According to PBE+U, barium magnesium chromium oxide (Ba₃MgCrO₆) (#15) has an energy of formation of -2.80 eV per atom.

According to BLYP, platinum germanide (PtGe) (#198) has an energy of formation of -0.26 eV per atom. In the lab, PtGe (Pnma) shows a formation enthalpy of -90.79 kJ/mol (direct synthesis calorimetry).

According to MACE-MPA-0 (machine-learned potential), MgO₈SiTa₂ (#3) has an energy of formation of -2.93 eV per atom.

At the GGA-PBEsol level, barium lead zirconium oxide (BaPbZr₂O₆) (#38) shows an energy of formation of -2.99 eV per atom.

According to r2SCAN meta-GGA, AsNbO₄ (#65) (remark: doubtful: it includes the strain energy of another functional's geometry) has an energy of formation of -1.94 eV per atom.

At the DFT-LDA level, manganese gold antimonide (MnAuSb) (#129) (remark: not the ground state) shows an energy of formation of 0.38 eV per atom.

According to MACE-MPA-0 (machine-learned potential), InBN2 (Amm2) (remark: doubtful: it includes the strain energy of another functional's geometry) has an energy of formation of 0.08 eV per atom.

At the PET-OMat-S (machine-learned potential) level, tantalum niobium nitride (Ta₄Nb₂N₃) (#8) shows an energy of formation of -0.92 eV per atom.

According to vdW-DF-C09, ordered AlP₀.₇₅As₀.₂₅ (#6) (remark: doubtful: it includes the strain energy of another functional's geometry) has an energy of formation of -0.57 eV per atom.

At the GGA-PBEsol level, GeHfO₈SiSn (#44) shows an energy of formation of -2.39 eV per atom.

According to GGA-PBEsol, the Ca-Co-Ni-Bi compound CaCoNiBi₂ (#119) has an energy of formation of -0.09 eV per atom.

According to DFT-LDA, dyscrasite (Ag₃Sb) (#25) has an energy of formation of 0.10 eV per atom. Experimentally, Ag3Sb (Pmm2) has a formation enthalpy of 1.13 kJ/mol (powder, EMF of galvanic cells against temperature).

At the r2SCAN meta-GGA level, the Co-Ag compound CoAg (#187) (remark: doubtful: it includes the strain energy of another functional's geometry) shows an energy of formation of 0.41 eV per atom.

At the GGA-PBE level, the Mn-Ir-Cu compound Mn₂IrCu (#47) shows an energy of formation of -0.09 eV per atom.

At the DFT-LDA level, cubic HfO₃Pb (#221) (Pmmm initial structure) shows an energy of formation of -2.89 eV per atom.

According to PBE+U, GdPdCd4 (Cmcm) has an energy of formation of -0.33 eV per atom.